Computed values

According to GGA-PBE, tetragonal TaWC2 [P4/mmm] has a density ρ of 14.86 g/cm^3 and an average nearest-neighbor distance of 2.210 angstrom.
At the MACE-MPA-0 (machine-learned potential) level, hexagonal ScRh5 [P6/mmm] shows an E_f of -0.16 eV atom⁻¹.
According to PET-OMat-S (machine-learned potential), In7AlN3Sb5 [P3m1] has a volume of 27.3 Å³ per atom.
At the LDA level, tetragonal gallium phosphate [I-4] (remark: doubtful: it includes the strain energy of another functional's geometry) shows a relative total energy (P3121 phase taken as zero) of 10.15 meV/atom.
At the LDA level, hexagonal Ni3Sb [P63/mmc] (biaxially strained by +1.5% in the (0001) plane) shows a lowest optical-branch frequency at the BZ center (negative for an imaginary mode) of 94.81 cm^-1.
At the GGA-PBEsol level, tetragonal Na3CuO3 [P42/mnm] (biaxially strained by -0.75% in the (110) plane) shows a relative change in the (110) interplanar spacing of 0.432 %.
At the GGA-PBEsol level, a sheet of boron arsenide shows a calculated E_g of 0.75 eV.
In the lab, NiGe (Pnma) shows a = 5.381, b = 3.428, c = 5.811 Å (diffraction, on the paper's own axes). At the GGA-PBE level, MnP-type nickel germanide (biaxially strained by -1% in the (010) plane) shows a lattice parameter a of 5.339 angstrom, a unit-cell parameter b of 3.529 angstrom, a cell parameter along the c axis of 5.783 angstrom, a density ρ of 8.005 g/cm^3, an average nearest-neighbor distance of 2.348 angstrom and a minimum first-shell distance around Ni of 2.348 angstrom.
According to r²SCAN, orthorhombic Cd3Mg4O7 [Imm2] (under uniaxial strain of -1% in the [010] direction) has a first-shell Cd bond distance (max.) of 2.221 angstrom and a ⟨ε_⊥⟩ of 0.353 %.
According to MACE-MPA-0 (machine-learned potential), TaNbSi2 [R-3m] has an elastic stiffness c44 of 159.7 GPa, an isotropic Poisson ratio (VRH) of 0.181, a speed of sound (longitudinal, polycrystalline) of 5.357 km s⁻¹, a speed of sound (shear waves, polycrystal) of 3.344 km s⁻¹ and a θ_D from elastic constants of 431.2 K.
According to r2SCAN+rVV10, trigonal SnSTe [P-3m1] has a DOS within ~0.2 eV of E_F of 0.381 states/eV per atom.
At the AM05 level, orthorhombic MgAgCu [Imma] (under uniaxial strain of +2% in the [010] direction) shows a DOS within ~0.2 eV of E_F of 0.378 states/eV per atom.
According to GGA-PBEsol, orthorhombic KLaZr2O6 [Pmm2] (remark: without LO-TO splitting) has a maximum zone-center phonon frequency (no LO-TO splitting) of 747 cm^-1.
According to GGA-PBE, orthorhombic PrRhCoTl4 [Pnma] has a volume of 22.7 Å³ per atom.
According to MACE-MPA-0 (machine-learned potential), Ti3InN4 [Pm-3m] (on the lattice of Hf3InN4) has a G_VRH of 74.49 GPa, an aggregate Young's modulus Y (VRH) of 187.2 GPa, an elastic stiffness c11 of 187.3 GPa, an elastic stiffness c12 of 98.77 GPa, an elastic stiffness c44 of 105.5 GPa and an isotropic Poisson ratio (VRH) of 0.257.
According to SevenNet-l3i5 (machine-learned potential), brownmillerite-type Sr2In2O5 has an E_f of -2.11 eV atom⁻¹.